Computed values

## Li₂B₃C₂N (Cmcm)
r2SCAN results
formation energy per atom: -0.6 eV per atom

## Ba2Zr6N9 (P-31m)
PBEsol results
theoretical density: 6.31 g/cm³
energy relative to competing phases: -6 meV atom⁻¹
density of states at the Fermi level: 0.14 per eV per atom

## YB₃O₆ (C2)
HSE06 results
calculated minimum vertical gap between the valence and conduction bands: 6.90 eV

## Ca₁₅GeSi₁₆N₃₂ (P1)
HSE06 results
calculated E_gap with SO coupling: 3.80 eV

## Hf₅In₂B₈ (P-6m2)
r2SCAN results
formation energy per atom: -0.9 eV per atom

## Ba3V2O8 (R-3m)
G0W0 from r2SCAN results
quasi-particle gap from single-shot GW: 6.15 eV
expt.: band gap = 3.8 eV (powder, diffuse reflectance)

## GaTeCl (Pnma)
r2SCAN+rVV10 results
net magnetization: 0.0 Bohr magnetons per atom

## 2H-TaTe₂
r2SCAN+rVV10 results
modulus of rigidity: 22 GPa
E-modulus: 55 GPa

## ZrGeSi (Fdd2)
r2SCAN results
modulus of rigidity: 96 GPa
E-modulus: 230 GPa

## (10-14)-oriented CaLa₄O₂N₃ surface (R-3m)
r2SCAN+rVV10 results
specific surface energy: 1.2 J/m2

## KCoO (I4/mmm)
r2SCAN results
net magnetization: 0.7 Bohr magnetons per atom

## SrPd₃O₄ (Pm-3n)
r2SCAN results
formation energy per atom: -1.3 eV per atom

## Li₂Sr₂GaAlN₄ (P-1)
r2SCAN results
calculated minimum vertical gap between the valence and conduction bands: 2.70 eV

## TiV₂O₇ (Pa-3)
r2SCAN+U results
incompressibility: 68 GPa

## TcBTeO8 (C2221)
r2SCAN+rVV10 results
net magnetization: 0.0 Bohr magnetons per atom

## NbSbO₅ (P-1)
r2SCAN results
theoretical density: 5.88 g/cm³
energy relative to competing phases: -28 meV atom⁻¹
cohesive energy of the solid: 5.49 eV per atom

## Ba2CaLaFe4O10 (Pmmm)
r2SCAN+U results
mean atomic volume: 13 Å³ per atom

## kesterite-type Cu₂ZnSiS₄
HSE06 results
calculated energy band gap: 3.0 eV
expt.: Cu2ZnSiS4 (wurtz-stannite, Pmn21): band gap = 3.1 eV (indirect, E parallel to c, extrapolated to 0 K)

## PdCu₃Zn₂ (C2), no spin
r2SCAN results
formation energy per atom: -0.2 eV per atom

## Ta7Se2S (Cm)
r2SCAN results
theoretical density: 12.67 g/cm³
energy relative to competing phases: 48 meV atom⁻¹
cohesive energy of the solid: 6.87 eV per atom
density of states at the Fermi level: 0.45 per eV per atom

## Zr₅AgHg₂ (P-4m2)
r2SCAN results
mean atomic volume: 21 Å³ per atom

## Y2Pt5Ga4 (P-3m1), interstitial He
r2SCAN results
ΔM_tot of the cell on adding one He atom: 0.00 Bohr magnetons

## La₃GeTe₂ (P-3m1)
HSE06 results
calculated energy band gap: 0.0 eV

## TlSr₂MoReTcO₁₂ (P2/c)
r2SCAN results
formation energy per atom: -2.2 eV per atom